We ran HSE on Cd2 Fe1 I6 in P$\bar{3}$1m and found that its theoretical minimum direct band gap is 3.02 eV. When aluminum arsenite (AlAsO$_{3}$) in Pnma is calculated with HSE06+D3, the theoretical minimum direct band gap is 5.01 eV, the theoretical E$_{g}$^SOC is 4.88 eV, the density ρ is 5.22 g/cc and the E$_{compound}$ − E$_{competing}$ phases is 223 meV atom⁻¹. We ran HSE on barium calcium tungstate (Ba$_{2}$CaWO$_{6}$) in I4/m and found that its theoretical minimum direct band gap is 4.36 eV. Experimentally, it has a band gap of 3.6 eV (powder, diffuse reflectance). When cobalt chromate (CoCrO$_{4}$) in Cmcm is calculated with HSE, the theoretical minimum direct band gap is 2.73 eV, the density ρ is 4.02 g/cc and the E$_{compound}$ − E$_{competing}$ phases is 80 meV atom⁻¹. Experimentally, CoCrO4 (phase not stated) has a density of 4 g/cm³ (298 K). When K1 Nb1 O6 Te1 in P$\bar{3}$1c is calculated with HSE, the theoretical minimum direct band gap is 3.87 eV. We ran HSE on Er1 K1 Te2 in R$\bar{3}$m (remark: 4f levels left out) and found that its theoretical minimum direct band gap is 3.08 eV and its theoretical E$_{g}$^SOC is 1.64 eV. We ran HSE on half-Heusler ZrPdSn and found that its theoretical minimum direct band gap is 1.46 eV and its theoretical E$_{g}$^SOC is 0.64 eV. We ran r2SCAN+rVV10 on Ga1 In1 Te3 in Cc and found that its theoretical minimum direct band gap is 1.07 eV. When Gd2Te3 in P-4m2 is calculated with HSE, the theoretical minimum direct band gap is 0.68 eV. When Cu4 S4 Zr1 in I$\bar{4}$2m is calculated with HSE, the theoretical minimum direct band gap is 3.00 eV, the theoretical E$_{g}$^SOC is 2.87 eV, the density ρ is 4.62 g/cc and the E$_{compound}$ − E$_{competing}$ phases is 36 meV atom⁻¹. We ran HSE on Co2 O6 Sr3 in R$\bar{3}$c and found that its theoretical minimum direct band gap is 2.68 eV and its theoretical E$_{g}$^SOC is 2.68 eV. We ran HSE on C2 Gd1 K1 O6 in P3m1 and found that its theoretical minimum direct band gap is 5.50 eV and its theoretical E$_{g}$^SOC is 5.38 eV.